OFR2 run on PdSiS2Te [C2/m, no. 12] finished: electron effective mass = 0.41 m₀
r2SCAN run on CdNi6Mn [P-6m2, no. 187] finished: electronic DOS in a window of about ±0.2 eV centered on the Fermi energy = 0.670 states/eV per atom, spin polarization near the Fermi level = -52.04 %, maximum local spin moment = 3.765 μ_B
r2SCAN run on Mo2Ba3O9 [R-3m, no. 166] finished: ΔHf = -2.83 eV per atom
MS-PBEl run on Mo3CrAl2C2 [P3m1], +6.75% shear strain between [1-100] and [11-20] finished: electronic DOS in a window of about ±0.2 eV centered on the Fermi energy = 0.608 states/eV per atom
PET-OMAD-S (machine-learned potential) run on β-NaFeO2-type magnesium silicon nitride finished: volume = 10.7 Å^3/atom
DD-r²SCANH run on Ti2Sc2O7 [Fd-3m, no. 227], pressure: 4 GPa finished: calculated minimum vertical band gap = 4.242 eV
HSE06 run on Ge2Sn4Se5Te [P3m1, no. 156], shear strain of +3% between the [1-100] and [11-20] directions finished: calculated minimum vertical band gap = 0.412 eV
HSE06+D3(BJ) run on C22H12N2O2S [P-1, no. 2], pressure: 3 GPa (remark: doubtful: the cell isn't fully relaxed) finished: volume = 8.6 Å^3/atom; vs observed: C22H12N2O2S (P-1) at ambient pressure: volume = 10.21 Å³/atom (173 K, diffraction)
PET-OMAD-S (machine-learned potential) run on Zr2Ta5 [I4/mmm, no. 139] finished: elastic stiffness constant C44 = 30.19 GPa, VRH Poisson's ratio = 0.411, vL (polycrystal) = 3.413 km s⁻¹, aggregate shear-wave velocity VS = 1.330 km s⁻¹, Debye temperature (elastic) = 168.5 K
PET-OMat-S (machine-learned potential) run on Cu4CoCaO6 [Pmm2, no. 25] finished: bulk modulus = 84 GPa
LDA run on Pd2Ba2SeS3 [C2, no. 5] (remark: doubtful: it includes the strain energy of another functional's geometry) finished: energy difference ΔE with respect to the Pm ordered configuration = -1.828 meV atom⁻¹
MACE-MPA-0 (machine-learned potential) run on W2AlTlO8 [P-3m1, no. 164] finished: modulus of rigidity (Hill average) = 25.81 GPa, polycrystalline Young's modulus (Hill) = 62.25 GPa, elastic stiffness constant C11 = 135.3 GPa, elastic stiffness constant C12 = 51.86 GPa, elastic stiffness constant C13 = 10.90 GPa, elastic stiffness constant C33 = 23.11 GPa